Simulation summary

B8N7P (space group Pm), +1.6% uniaxial strain along [010] by GFN1-xTB (tight binding) => calculated bandgap energy 4.3 eV
monoclinic Zn6CdMgO8 (space group Cm), (001)-plane biaxial strain: -0.5% by DFT (PBEsol) => harmonic mean of the directional hole effective masses 0.496 m₀, strain energy per atom 0.290 meV/atom, mean in-plane stress σ∥ (positive = tensile) -0.802 GPa
tetragonal ordered Sn0.25Ge0.75 (space group P-4m2) by DFT (r2SCAN) => wavenumber of the lowest-lying optical phonon at the Brillouin zone centre (negative if imaginary) 66.89 cm^-1
monoclinic Al4LuSrGe4 (space group P2/m), +2.4% (001) biaxial strain, out-of-plane dimension fixed by DFT (PBE) => D(E) averaged from about 0.2 eV below to about 0.2 eV above EF 0.242 states/eV per atom, mean in-plane stress σ∥ (positive = tensile) 3.162 GPa
trigonal Ti2ZrSr3O9 (space group P-3m1) by MACE-MPA-0+D3(BJ) (machine-learned potential) => C44 108.8 GPa
tetragonal Pd2CoRuSi8 (space group P4mm) by MACE-MPA-0 (machine-learned potential) => volume per atom 15 Å^3/atom
monoclinic Sn4AuIn4Ag (space group C2) by revPBE => calculated bandgap energy 0.0 eV
perovskite potassium trifluoromagnesate (space group Pm-3m), under uniaxial strain of +3% in the [110] direction, other dimensions fixed by PET-OMat-S (machine-learned potential) => strain energy per atom 4.346 meV/atom, uniaxial stress σ (positive in tension) 3.387 GPa
Sc2InN3 (space group Immm), at 4 GPa by DFT (PBE) => static dielectric constant ε0 44
tetragonal PbTiO3 (space group P4mm), +0.5% biaxial strain in the (001) plane by DFT (PBEsol) => direction-averaged optical dielectric constant 6.260, orientationally averaged refractive index in the long-wavelength limit 2.502, double refraction (ne − no) -0.068; vs experimental value: unstrained PbTiO3 (P4mm): electronic permittivity = 6.25, refractive index = 2.668 (ceramic, at 633 nm)
monoclinic Ba2SiN2Cl2 (space group C2/m) by DFT-LDA => volume per atom 24 Å^3/atom
tetragonal ordered Ta0.75Nb0.25C (space group P4/mmm) by DFT (PBE) => calculated bandgap energy 0.0 eV
monoclinic GaCuSSe (space group Cc), at 8 gigapascals by r2SCANh => calculated bandgap energy 2.1 eV; vs experimental value: GaCuSSe (I-42d) at ambient pressure: band gap = 2.08 eV (experimental value quoted from Samanta)
cubic CaMnO3 (calcium manganese oxide) (space group Pm-3m), at 2.5 gigapascals by DFT (PBE) => largest single-site spin moment (m_max) 2.622 Bohr magnetons; vs experimental value: CaMnO3 (perovskite, Pnma) at ambient pressure: ordered moment = 2.7 μB (for Mn, 97% of Mn as Mn4+)
cubic ZnNiNb6 (space group Pm-3) by DFT (PBEsol) => volume per atom 16 Å^3/atom
rhombohedral ZrCdAu6Se6 (space group R3), (0001)-plane biaxial strain: -0.75% by GLLB-SC => calculated bandgap energy 1.1 eV
cubic ordered Sn0.25Si0.75C (space group P-43m), -0.8% [111] uniaxial strain by DFT-LDA => static dielectric constant ε0 11
rhombohedral GaScO3 (space group R32) by DFT (r2SCAN) (remark: doubtful) => harmonic mean of the directional hole effective masses 1.419 m₀
trigonal SnC3O8 (space group P3m1) by DFT (PBE) => electron effective mass m* 0.95 m₀
SnZrS2Se2, ultrathin sheet by DFT (PBE) => cell length a 3.731 angstrom, cell parameter along the b axis 6.640 angstrom, average nearest-neighbor distance 2.601 angstrom, separation of the outermost nuclei along the surface normal 3.207 angstrom, min. S–1NN distance 2.509 angstrom, longest center-to-vertex distance in the S coordination polyhedron 2.833 angstrom
orthorhombic Sb3AlAs4 (space group Pmm2), lattice parameters set to In3AlAs4 values by DFT-LDA => calculated bandgap energy 0.0 eV
orthorhombic CsHClF (space group Ima2), (010)-plane biaxial strain: -0.5% by DFT (PBEsol) => static dielectric constant ε0 7
tetragonal BiNi2LaSi (space group I4mm) by PET-OMat-S (machine-learned potential) => volume per atom 20 Å^3/atom
orthorhombic Zn3HgS2Se2 (space group Amm2), (010)-plane biaxial strain: +2% by PBE0@PBE => calculated direct gap Eg,dir 2.348 eV